{"formula": "In3N6Sc2Y", "sg": "P3m1", "case": "(0001) biaxial strain, ε = +2%", "xc": "PET-MAD-S 1.6 (machine-learned potential)", "atomic volume [Å3/atom]": 12.8}
{"formula": "LiNbO3-type magnesium metasilicate", "case": "(0001) biaxial strain, ε = +2.4%", "experiment": "unstrained MgSiO3 (enstatite, Pbca): band gap 8.8 eV (300 K, normal-incidence specular reflectance)", "xc": "GW (G0W0@PBEsol)", "theoretical energy gap [eV]": 7.02}
{"formula": "C40 tantalum disilicide", "sg": "P6222", "experiment": "bulk modulus 192.5 GPa (295 K, resonant ultrasound spectroscopy)", "xc": "r2SCAN", "incompressibility [GPa]": 196}
{"formula": "In3Li5O4", "sg": "Pm", "case": "under 4 GPa pressure", "xc": "SevenNet-0 (machine-learned potential)", "atomic volume [Å3/atom]": 12.9}
{"formula": "HfS6TiZr", "sg": "P3m1", "xc": "MACE-MPA-0 (machine-learned potential)", "C44 [GPa]": 26.98, "Poisson's ratio (Hill)": 0.262, "polycrystalline longitudinal elastic wave velocity vl [km/s]": 5.570, "isotropic aggregate VS [km/s]": 3.163, "Debye temperature (elastic) [K]": 402.1}
{"formula": "InMn2O10Sr5", "sg": "I4/mmm", "xc": "PBE+U", "atomic volume [Å3/atom]": 14.3}
{"formula": "Al4GaInP6", "sg": "C222", "case": "-0.75% [010] uniaxial strain", "xc": "GLLB-SC", "theoretical energy gap [eV]": 2.74}
{"formula": "B1 potassium fluoride", "case": "under 5 GPa pressure", "xc": "r2SCAN", "me* [m_0]": 0.53}
{"formula": "B2 IrAl", "sg": "Pm-3m", "xc": "r2SCAN+rVV10", "Fermi-surface average of vF [10⁵ m/s]": 4.252, "G_Hill [GPa]": 113.1, "Young's modulus E in the Hill approximation [GPa]": 295.9, "C11 [GPa]": 359.0, "C12 [GPa]": 206.0, "C44 [GPa]": 147.0}
{"formula": "cubic aluminium fluoride", "case": "(001) biaxial strain, ε = -2%", "xc": "vdW-DF-cx", "remark": "doubtful", "reciprocal of the direction-averaged inverse hole effective mass [m_0]": 2.622}
{"formula": "edgarbaileyite (Hg6O7Si2)", "case": "+1% strain along [010], no Poisson relaxation", "xc": "PBE", "reciprocal of the direction-averaged inverse hole effective mass [m_0]": 0.689}
{"formula": "Al2BGa2P5", "sg": "R3m", "case": "-3% [11-20] uniaxial strain", "xc": "PBE", "lattice parameter a [Å]": 3.764, "c-axis lattice parameter [Å]": 46.76, "theoretical density [g/cm^3]": 3.182, "⟨dNN⟩ [Å]": 2.240, "shortest P–neighbor distance in the first coordination shell [Å]": 1.976, "d_max from P to its first coordination shell [Å]": 2.374}
{"formula": "Al4GaInN6", "sg": "Cm", "case": "-0.75% [100] uniaxial strain", "xc": "PBEsol", "d_max from Al to its first coordination shell [Å]": 1.960, "average strain perpendicular to the loading direction [%]": 0.197}
{"formula": "O3PbRu", "sg": "I4/mcm", "xc": "AM05", "mean density of states in a window of roughly ±0.2 eV centred on EF [states/eV per atom]": 0.757, "spin polarisation in the vicinity of the Fermi level [%]": -23.88, "largest on-site spin moment [Bohr magnetons]": 0.672}
{"formula": "N3TaV2", "sg": "P-6m2", "xc": "PET-OMat-S (machine-learned potential)", "remark": "without LO-TO splitting", "highest optical phonon frequency at Γ [cm⁻¹]": 641}
{"formula": "Li2O6SbTa", "sg": "R3", "case": "(0001) biaxial strain, ε = +1%", "xc": "HSE06@PBE", "theoretical lowest direct bandgap [eV]": 5.467}
{"formula": "aluminium tantalate", "sg": "Cmc21", "xc": "MACE-MPA-0 (machine-learned potential)", "enthalpy of formation [eV atom⁻¹]": -2.88}
{"formula": "CdSn5Se6", "sg": "Pmm2", "xc": "rVV10", "atomic volume [Å3/atom]": 27.9}
{"formula": "AlInTe3", "sg": "Cm", "xc": "rSCAN", "mean density of states in a window of roughly ±0.2 eV centred on EF [states/eV per atom]": 0.216}
{"formula": "ordered Ge1.5Si1.5N4", "sg": "C2", "case": "(010) biaxial strain, ε∥ = +2.4%, ε⊥ = 0", "xc": "PBE+D3(BJ)", "me* [m_0]": 0.31}
{"formula": "B4CdFe4Pb", "sg": "Cmmm", "case": "under 4 GPa pressure", "xc": "PBE", "mean density of states in a window of roughly ±0.2 eV centred on EF [states/eV per atom]": 0.540, "spin polarisation in the vicinity of the Fermi level [%]": 4.70, "largest on-site spin moment [Bohr magnetons]": 1.137}
{"formula": "Al2Mo", "sg": "I4/mmm", "xc": "PBE", "theoretical density [g/cm^3]": 5.364, "⟨dNN⟩ [Å]": 2.694, "lattice parameter a [Å]": 3.243, "c-axis lattice parameter [Å]": 8.826, "mean bond length between the Mo site and its 14 nearest neighbours [Å]": 2.894}
{"formula": "Ge2N4Si", "sg": "Cc", "case": "(001) biaxial strain, ε = -2.4%", "xc": "PBEsol", "total energy per atom referenced to zero strain [meV atom⁻¹]": 18.37, "average of the two in-plane principal stresses (tension taken as positive) [GPa]": -11.59}
{"formula": "Si7C", "sg": "Amm2", "case": "-3.6% biaxial strain in the (001) plane", "xc": "PBEsol", "mean density of states in a window of roughly ±0.2 eV centred on EF [states/eV per atom]": 0.114}
{"formula": "InGaTe2", "sg": "I222", "case": "+1.2% biaxial strain in the (001) plane", "xc": "PBEsol", "d_max from In to its first coordination shell [Å]": 3.500, "lattice strain Δd/d0 of the (001) planes [%]": -0.906}
{"formula": "scandium niobate", "sg": "I-4m2", "xc": "MACE-MPA-0 (machine-learned potential)", "enthalpy of formation [eV atom⁻¹]": -3.16}
{"formula": "O6S2Sn", "sg": "Pa-3", "xc": "LDA", "theoretical energy gap [eV]": 1.82}
{"formula": "Co3Cr3Ir2", "sg": "P-6m2", "xc": "SevenNet-l3i5 (machine-learned potential)", "enthalpy of formation [eV atom⁻¹]": -0.07}
{"formula": "InN4Sc2Y", "sg": "I4/mmm", "case": "-2.4% [110] uniaxial strain", "xc": "LDA", "theoretical lowest direct bandgap [eV]": 0.420}
{"formula": "W4Se7Te", "sg": "P3m1", "case": "-3.6% biaxial strain in the (0001) plane", "xc": "PBE+D3(BJ)", "remark": "without LO-TO splitting", "highest optical phonon frequency at Γ [cm⁻¹]": 312}
{"formula": "In2AlGaSe6", "sg": "P-6m2", "xc": "SevenNet-0 (machine-learned potential)", "C44 [GPa]": 17.94, "Poisson's ratio (Hill)": 0.446}
{"formula": "CdSe2Sn", "case": "2D sheet", "xc": "PBEsol", "remark": "doubtful", "conduction band minimum below the vacuum level [eV]": 3.97}